Computed values

FePt3 (Pm-3m), at the lattice parameters of Ni3Fe by GGA-PBEsol -> DOS within ~0.2 eV of EF 1.054 states/eV per atom, mean carrier speed at the Fermi energy 3.854 10⁵ m/s, spin polarisation of the electronic states near the Fermi level -36.77 %, largest local magnetic moment (spin contribution) 2.500 μB [measured: unstrained FePt3 (phase not stated): ordered moment 3.3 μB (for Fe)]
ordered Mg0.5Zn0.5O (P-4m2), +1.5% isotropic strain within the (001) plane by r²SCAN -> strain energy 1.610 meV/atom, mean in-plane stress (negative in compression) 1.415 GPa
orthorhombic perovskite FeO3Ti, -1% isotropic strain within the (100) plane by SevenNet-l3i5 (machine-learned potential) (remark: not the ground state) -> average volume per atom 10.2 Å³/atom [measured: unstrained FeO3Ti (R-3): volume 10.53 Å³/atom (diffraction)]
ZrS2 (P-3m1), -1% biaxial strain in the (0001) plane by TASK -> calculated smallest valence-to-conduction band gap at the same k-point 2.163 eV
InAl2As3 (P3m1) by PET-OMat-S (machine-learned potential) -> average volume per atom 25.4 Å³/atom
CoGePtSi (P21), under uniaxial strain of -2.4% in the [100] direction by GGA-PBE -> cell length a 4.762 Å, unit-cell parameter b 4.618 Å, lattice parameter c 5.076 Å, mass per unit volume 10.67 g/cm^3, average nearest-neighbor distance 2.399 Å, minimum first-shell distance around Pt 2.398 Å
Hf4CrN5 (I4/m), -1% biaxial strain in the (001) plane by MS2 (remark: doubtful: the cells may be in different spin or electronic states, so their differences needn't come from the stated change) -> magnetic moment per atom 0.22 Bohr magnetons per atom
SiC (P3m1) by HSE06@PBE -> calculated E_gap 2.69 eV [measured: SiC (α (hexagonal), P63mc): band gap 2.9 eV]
As3Ga2In (P3m1) by GGA-PBE -> mass per unit volume 5.153 g/cm^3, average nearest-neighbor distance 2.517 Å, cell length a 4.170 Å, lattice parameter c 10.25 Å, mean In-site bond distance (CN = 4) 2.627 Å
Al3InN5Y (Imm2) by SCAN -> calculated smallest valence-to-conduction band gap at the same k-point 1.976 eV
NbO9Rb3Ta2 (P-3m1) by HSE06@PBE -> calculated E_gap 3.60 eV
GaN2Y (P3m1) by GGA-PBE (remark: without LO-TO splitting) -> highest phonon wavenumber at q = 0 (without LO–TO splitting) 606 cm^-1
SnZn3S4 (P4/mmm) by PET-OMat-S (machine-learned potential) -> E_f -0.41 eV per atom
Pt2Al3 (P-3m1), at 10 GPa by WC -> DOS within ~0.2 eV of EF 0.167 states/eV per atom
HfZr2TaN4 (P3m1) by GGA-PBE -> calculated E_gap 0.00 eV
HfO6SnSr2 (P4/mbm) by GGA-PBEsol -> CBM effective mass 0.37 m0
ordered Mg0.5Cd0.25Zn0.25O (P4/mmm), +1% isotropic strain within the (110) plane by MACE-MPA-0 (machine-learned potential) (remark: without LO-TO splitting) -> highest phonon wavenumber at q = 0 (without LO–TO splitting) 522 cm^-1
Zn3SiGe2N6 (C2/m) by HSE06@PBE -> calculated smallest valence-to-conduction band gap at the same k-point 2.290 eV
ordered AlP0.5As0.5 (Cm) by GGA-PBE -> calculated E_gap 1.50 eV
F4LiNi (Cmmm) by PBE+U -> magnetic moment per atom 0.50 Bohr magnetons per atom
ordered InSe0.75S0.25 (P3m1) by optB86b-vdW -> hole effective mass (harmonic mean over directions) 0.113 m0
rock salt baria (Fm-3m) by r²SCAN -> CBM effective mass 0.48 m0 [measured: BaO (phase not stated): electron mass 0.86 m_e (500 to 700 K, polaron, Hall mobility)]
ordered Ge0.5Si2.5N4 (I-4) by PET-OMat-S (machine-learned potential) -> lowest q = 0 optical phonon frequency ν_opt (minus sign if imaginary) 224.6 cm^-1
ordered In0.75Ga0.25Se (I-42m) by r²SCAN -> calculated E_gap 0.18 eV